First-principles data

At the PBE level, B4Co2Mo [Immm] (ε_[001] = -2%, uniaxial) shows an a of 3.039 Å, a cell parameter along the b axis of 3.083 Å, a c lattice constant of 12.19 Å, a density of 7.477 g/cm3, a mean nearest-neighbour (NN) spacing of 1.921 Å and a minimum first-shell distance around B of 1.781 Å. Measurements on B4Co2Mo (Immm) find a = 3.018, b = 3.079, c = 12.57 Å (diffraction, on the paper's own axes).

According to PBEsol, Al2InN5Sc2 [I4/mmm] (ε_[001] = -2%, uniaxial) has an a of 3.132 Å, a c lattice constant of 21.24 Å, a density of 5.241 g/cm3, a mean nearest-neighbour (NN) spacing of 2.014 Å, a minimum first-shell distance around Al of 1.897 Å and a longest Al–X distance (X = first-shell neighbor) of 2.215 Å.

According to r2SCAN, Cs2F6Ti [P-3m1] has an a of 6.206 Å, a c lattice constant of 4.954 Å, a density of 4.298 g/cm3, a mean nearest-neighbour (NN) spacing of 2.163 Å, a minimum first-shell distance around F of 1.884 Å and a longest F–X distance (X = first-shell neighbor) of 1.884 Å. Measurements on it find a = 6.213, c = 5.004 Å (295 K, X-ray diffraction) and a density of 4.1 g/cm³.

According to PBEsol, CoNiGeSi [P21] (+2% uniaxial strain along [010]) has an a of 4.486 Å, a cell parameter along the b axis of 4.588 Å, a c lattice constant of 4.492 Å, a density of 7.843 g/cm3, a mean nearest-neighbour (NN) spacing of 2.347 Å and a minimum first-shell distance around Ge of 2.364 Å.

According to PBEsol, GaIn3N4 [Cm] has an a of 12.67 Å, a cell parameter along the b axis of 3.442 Å, a c lattice constant of 5.980 Å, a density of 6.776 g/cm3, a mean nearest-neighbour (NN) spacing of 2.049 Å and a lattice parameter β (conventional cell) of 117.9 deg.

According to PBEsol, IMg2Sb [P-6m2] (pressure: 0.5 GPa) has an a of 4.255 Å, a c lattice constant of 7.066 Å, a density of 4.456 g/cm3, a mean nearest-neighbour (NN) spacing of 2.945 Å and an average nearest-neighbor distance at the 7-coordinate Mg site of 3.018 Å.

According to PBE, Ge5Si3 [P3m1] (at 1 GPa) has an a of 3.967 Å, a c lattice constant of 13.03 Å, a density of 4.184 g/cm3, a mean nearest-neighbour (NN) spacing of 2.422 Å, a minimum first-shell distance around Ge of 2.408 Å and a longest Ge–X distance (X = first-shell neighbor) of 2.481 Å.

At the r2SCAN level, PtTl4 [Im-3m] (pressure: 3 GPa) shows an a of 6.498 Å, a density of 12.26 g/cm3, a mean nearest-neighbour (NN) spacing of 2.814 Å, a minimum first-shell distance around Tl of 2.814 Å, a longest Tl–X distance (X = first-shell neighbor) of 2.814 Å and a change in cell volume of -6.108 %.

According to PBE, NbAl5 [P6322] (+1.6% uniaxial strain along [0001]) has an a of 4.982 Å, a c lattice constant of 9.195 Å, a density of 3.829 g/cm3, a mean nearest-neighbour (NN) spacing of 2.835 Å, a minimum first-shell distance around Al of 2.835 Å and a longest Al–X distance (X = first-shell neighbor) of 2.881 Å.

According to PBE+D3(BJ), HfTe2 [P-3m1] has an a of 3.879 Å, a c lattice constant of 6.537 Å, a density of 8.453 g/cm3 and a mean nearest-neighbour (NN) spacing of 2.869 Å. When HfTe2 (P-3m1) is measured, a = 3.951, c = 6.658 Å.

According to PBE, BiLiO2 [R-3m] has an a of 3.470 Å, a c lattice constant of 15.88 Å, a density of 7.457 g/cm3 and a mean nearest-neighbour (NN) spacing of 2.389 Å.

According to PBE, Cu2FN [P-4m2] has an a of 2.941 Å, a c lattice constant of 5.603 Å, a density of 5.486 g/cm3, a mean nearest-neighbour (NN) spacing of 1.961 Å, a minimum first-shell distance around N of 1.885 Å and a longest N–X distance (X = first-shell neighbor) of 1.885 Å.

According to PBEsol, S5SeZn6 [P3m1] (+1.5% biaxial strain parallel to (0001)) has an a of 3.877 Å, a c lattice constant of 18.58 Å, a density of 4.337 g/cm3, a mean nearest-neighbour (NN) spacing of 2.334 Å, a minimum first-shell distance around S of 2.315 Å and a longest S–X distance (X = first-shell neighbor) of 2.354 Å.

At the rev-vdW-DF2 level, MoSTe3Ti [P3m1] shows an a of 3.545 Å, a c lattice constant of 13.50 Å, a density of 6.314 g/cm3, a mean nearest-neighbour (NN) spacing of 2.646 Å, a minimum first-shell distance around S of 2.419 Å and a longest S–X distance (X = first-shell neighbor) of 2.419 Å.

At the PBEsol level, CoMn [P4/mmm] (-3% biaxial strain parallel to (110)) shows an a of 2.414 Å, a c lattice constant of 3.365 Å, a density of 9.663 g/cm3, a mean nearest-neighbour (NN) spacing of 2.360 Å, a minimum first-shell distance around Co of 2.360 Å and a longest Co–X distance (X = first-shell neighbor) of 2.433 Å.

According to PBEsol, Co3RhRu4 [Pmm2] (-2% biaxial strain parallel to (001)) has an a of 2.583 Å, a cell parameter along the b axis of 4.032 Å, a c lattice constant of 9.164 Å, a density of 11.90 g/cm3, a mean nearest-neighbour (NN) spacing of 2.511 Å and a minimum first-shell distance around Co of 2.494 Å.

According to PBE, AgAu2 [Cmcm] (-1% biaxial strain in the (001) plane) has an a of 4.131 Å, a cell parameter along the b axis of 12.24 Å, a c lattice constant of 4.217 Å, a density of 15.63 g/cm3, a mean nearest-neighbour (NN) spacing of 2.898 Å and a minimum first-shell distance around Ag of 2.897 Å.

At the LDA level, a sheet of HfSnSe4 shows an a of 3.666 Å, a cell parameter along the b axis of 6.616 Å, a mean nearest-neighbour (NN) spacing of 2.654 Å and a thickness t measured between outermost atomic centres of 3.160 Å.

At the PBE level, O2Si [Pna2_1] (ε_[001] = +3%, uniaxial) shows an a of 5.117 Å, a cell parameter along the b axis of 7.136 Å, a c lattice constant of 5.249 Å, a density of 2.082 g/cm3, a mean nearest-neighbour (NN) spacing of 1.625 Å and a minimum first-shell distance around O of 1.624 Å. In the lab, unstrained O2Si (amorphous, fused quartz glass) shows a density of 2.2 g/cm³ (293 K).

According to PBE, AlGaPSb [Pmm2] has an a of 4.137 Å, a cell parameter along the b axis of 4.143 Å, a c lattice constant of 5.880 Å, a density of 4.110 g/cm3 and a mean nearest-neighbour (NN) spacing of 2.491 Å.

At the PBEsol level, MgO6Zn5 [R3] (-2% biaxial strain parallel to (0001)) shows an a of 5.503 Å, a c lattice constant of 15.94 Å, a density of 5.327 g/cm3, a mean nearest-neighbour (NN) spacing of 1.957 Å, a minimum first-shell distance around O of 1.950 Å and a longest O–X distance (X = first-shell neighbor) of 1.974 Å.

At the PBE+D3(BJ) level, Hf3S2Se8V2 [P3m1] (ε_[1-100] = +2.4%, uniaxial) shows an a of 3.627 Å, a c lattice constant of 29.17 Å, a density of 6.758 g/cm3, a mean nearest-neighbour (NN) spacing of 2.563 Å, a minimum first-shell distance around V of 2.396 Å and a longest V–X distance (X = first-shell neighbor) of 2.569 Å.

According to PBEsol, Ca2Cd6GeSi [P4mm] (ε_[001] = -0.8%, uniaxial) has an a of 6.203 Å, a c lattice constant of 5.961 Å, a density of 6.193 g/cm3, a mean nearest-neighbour (NN) spacing of 2.761 Å, a minimum first-shell distance around Ge of 2.574 Å and a longest Ge–X distance (X = first-shell neighbor) of 2.753 Å.

According to PBE+U, SrHoMn2O6 [Pmn21] has an a of 7.639 Å, a cell parameter along the b axis of 5.574 Å and a c lattice constant of 5.442 Å.

At the PBEsol level, Pt2Mo-type Ni2V (ε_[010] = -3%, uniaxial) shows an a of 2.534 Å, a cell parameter along the b axis of 3.417 Å, a c lattice constant of 7.581 Å, a density of 8.516 g/cm3, a mean nearest-neighbour (NN) spacing of 2.473 Å and a minimum first-shell distance around Ni of 2.472 Å. Experimentally, Ni2V (Immm) has a = 2.559, b = 3.549, c = 7.641 Å (diffraction, on the paper's own axes).

According to r2SCAN, Sc4SiO8 [C2/m] (at 1.5 GPa) has an a of 12.64 Å, a cell parameter along the b axis of 3.072 Å, a c lattice constant of 9.423 Å, a density of 3.796 g/cm3, a mean nearest-neighbour (NN) spacing of 1.915 Å and a mean radius of the first coordination shell around the scandium site of 2.117 Å.

According to PBE, AgSb2Sn2 [P-3m1] (pressure: 2 GPa) has an a of 3.298 Å, a c lattice constant of 26.24 Å, a density of 7.908 g/cm3 and a mean nearest-neighbour (NN) spacing of 3.140 Å.

According to PBEsol, Ge5Si7 [Cm] has an a of 20.33 Å, a cell parameter along the b axis of 3.919 Å, a c lattice constant of 6.777 Å, a density of 3.651 g/cm3, a mean nearest-neighbour (NN) spacing of 2.377 Å and a lattice parameter β (conventional cell) of 109.5 deg.

At the LDA level, AlHfN3Ti3 [P-3m1] shows an a of 2.995 Å, a c lattice constant of 23.49 Å, a density of 7.116 g/cm3, a mean nearest-neighbour (NN) spacing of 2.180 Å, a minimum first-shell distance around N of 2.050 Å and a longest N–X distance (X = first-shell neighbor) of 2.171 Å.

According to PBE, Cs2Se [P6_3/mmc] has an a of 6.067 Å, a c lattice constant of 8.210 Å, a density of 4.376 g/cm3, a mean nearest-neighbour (NN) spacing of 3.688 Å and a minimum distance from Cs to any other atom of 3.503 Å. As measured, Cs2Se (phase not stated) has a density of 4.39 g/cm³ (pycnometric).

At the PBEsol level, InN2Sc [C2/m] (+1% biaxial strain parallel to (001)) shows an a of 16.89 Å, a cell parameter along the b axis of 3.263 Å, a c lattice constant of 5.561 Å, a density of 6.465 g/cm3, a mean nearest-neighbour (NN) spacing of 2.264 Å and a minimum first-shell distance around In of 2.274 Å.

At the LDA level, As2Nb [C2/m] shows an a of 9.292 Å, a cell parameter along the b axis of 3.347 Å, a c lattice constant of 7.731 Å, a density of 7.697 g/cm3, a mean nearest-neighbour (NN) spacing of 2.584 Å and a lattice parameter β (conventional cell) of 119.4 deg. Measurements on it find a = 9.356, b = 3.382, c = 7.797 Å (powder XRD, on the paper's own axes) and a density of 7.41 g/cm³ (monoclinic).